## Hf3VSi4Ge4 (C222)
DFT (PBE) results
remark: doubtful: it includes the strain energy of another functional's geometry
VSiGe–HfSiGe mixing energy (F222 endmembers as reference): 23.54 meV atom⁻¹

## Sn2S3Se (Pmc21), freestanding sheet, number of layers: 2
PBE+D3 results
remark: doubtful
electron affinity (EA): 5.2 eV

## Ta2PdSe6 (C2/m), freestanding sheet, thickness 1 layer
r2SCAN+D3(BJ) results
electronic density of states near the Fermi level (within about 0.2 eV): 0.126 states/eV per atom

## pyrite cobalt disulphide (001) surface, film thickness 8.1 Å
DFT (PBE) results
magnetization M: 0.1 μB per atom

## WSTe (R3m)
PBE+D3(BJ) results
cell parameter a: 3.320 Å
cell parameter along the c axis: 19.10 Å
calculated density: 9.389 g/cm³
nearest-neighbor distance averaged over all atoms: 2.520 Å
mean layer spacing: 6.365 Å

## AgCuAl2 (Pmmm)
PW91 results
theoretical VBM–CBM gap: 0.0 eV

## TiRuNiAl (110) surface (P4mm), film thickness 6.5 Å
DFT (PBE) results
electron work function: 4.6 eV

## IrCuAl4 (I422), neutral Cu vacancy, 24-atom cell
DFT (PBE) results
electronic density of states near the Fermi level (within about 0.4 eV): 0.417 states/eV per atom

## Sc2GaN3, (10-10) slab, ~8 Å thick ({211} of the parent cubic lattice), outermost Sc replaced by Y
DFT (PBEsol) results
E_vac − E_VBM: 4.3 eV

## 3R-indium(II) selenide
HSE06 hybrid DFT results
theoretical largest spacing between adjacent energy levels near the Fermi level: 1.073 eV
theoretical energy of the lowest unoccupied state relative to the highest occupied state: 1.073 eV
measured: band gap = 1.32 eV (rhombohedral, indirect)

## InAl3As4 (Cm)
DFT (PBEsol) results
volume: 24 A^3/atom

## Al4P2AsSb (010) surface (Cm), film thickness 6.1 Å
DFT (PBE) results
surface energy γ: 0.7 J/m²

## ZrTiSeS5 (Pm), freestanding sheet, thickness 1 layer
PBE+D3(BJ) results
formation energy from the elements: -1.2 eV/atom

## Li2TaNbO6 (R3)
r2SCAN meta-GGA results
formation energy from the elements: -2.9 eV/atom

## SiGe5N8 (Pm), neutral N vacancy (V_N) (site 4 of 8), 28-atom supercell, referenced to the pure elements
DFT-LDA results
formation enthalpy: 2.9 eV

## SnGeO4 (I-4m2), substitutional In on the Sn site (In_Sn), 1/5 substitution
HSE06 hybrid DFT results
theoretical largest spacing between adjacent energy levels near the Fermi level: 2.381 eV
theoretical energy of the lowest unoccupied state relative to the highest occupied state: 0.000 eV
total spin moment per cell: 1 Bohr magnetons
maximum site-projected spin moment: 0.181 Bohr magnetons

## PtAu (R-3m), neutral Pt vacancy (V_Pt), Au-rich environment, 32 atoms per supercell
DFT (PBEsol) results
formation enthalpy: 1.5 eV

## Ni2Cu3 (001) surface (C2/m), film thickness 4.0 Å
DFT (PBE) results
surface energy γ: 2.3 J/m²

## TaTi3Si4 (Pmmm), substitutional As on the Si site (As_Si) (site 2 of 2), 12.5% As-doped
DFT (PBEsol) results
cell parameter a: 3.550 Å
cell parameter along the b axis: 4.481 Å
cell parameter along the c axis: 7.435 Å
⟨d_NN⟩ (dopant site, 12-fold coordination): 2.792 Å
change in average atomic volume: 2.070 %

## calcium nitride chloride (P-3m1), substitutional C on the N site (C_N), 1/9 substitution
DFT-LDA results
remark: doubtful: it includes the strain energy of another functional's geometry
ΔE_sub: 5.3 eV

## Li3ZnSn (11-20) surface (R3m), film thickness 4.6 Å
DFT (PBEsol) results
electronic density of states near the Fermi level (within about 0.2 eV): 0.218 states/eV per atom

## WSSe (P-3m1), sheet, 3 layers
DFT (PBE) results
theoretical minimum direct band gap: 1.745 eV
measured: WSSe (alloy, P63/mmc): optical gap = 1.77 eV (1 layer, micro-photoluminescence peak)

## CsRbO2 (100) surface (Imm2), film thickness 6.3 Å
PBE+D3 results
remark: doubtful: it includes the strain energy of another functional's geometry
surface energy γ: 0.5 J/m²

## manganous sulfide (R-3m)
DFT (PBEsol) results
cell parameter a: 3.576 Å
cell parameter along the c axis: 8.660 Å

## rock-salt scandium(III) nitride (Fm-3m)
AM05 results
remark: doubtful: it includes the strain energy of another functional's geometry
formation energy from the elements: -2.2 eV/atom
measured: formation enthalpy = -284.5 kJ/mol (single crystal, 298 K)

## HfW (110) surface (Pm-3m), film thickness 9.3 Å
MACE-MPA-0 (machine-learned potential) results
surface energy γ: 2.2 J/m²

## CuAu-ordered InGaP2
PET-MAD-S 1.6+D3(BJ) (machine-learned potential) results
θ_D from elastic constants: 345.8 K

## InGaSb2 (11-20) surface (P3m1), film thickness 4.4 Å
DFT-LDA results
electron affinity (EA): 3.9 eV

## InGaS3 (001) surface (C2/m), film thickness 7.0 Å
DFT (PBEsol) results
remark: doubtful: a label or description may not fit the structure that was computed
E_vac − E_VBM: 5.8 eV

## Nb3W2C2N3 (P3m1)
SevenNet-l3i5 (machine-learned potential) results
second-order elastic constant C44: 131.3 GPa
isotropic Poisson ratio (VRH): 0.319

## FeB-type titanium monosilicide (010) surface, film thickness 5.4 Å
DFT (PBEsol) results
electron work function: 4.2 eV

## CaF2-type cobalt disilicide (111) surface, film thickness 18.4 Å
DFT (PBEsol) results
electron work function: 5.1 eV
measured: CoSi2 (Fm-3m): work function = 4.4 eV (approximate mid-value of reported values)